We ran DFT (r2SCAN) on cubic BZO and found that its length of lattice vector a is 4.206 Å, its theoretical density is 6.171 g/cm^3, its average distance from each atom to its closest neighbor is 2.277 Å and its average bond length from Zr to its 6 closest atoms is 2.103 Å. Measurements on it find a = 4.18 Å (cubic perovskite, single crystal XRD) and a density of 6.26 g/cm³ (cubic, theoretical density).
When BaSrNi₂Zn₂Si₂Ge₂ (C222) (1/1 superlattice) is calculated with DFT (r2SCAN), the formation enthalpy is -0.4 eV atom⁻¹.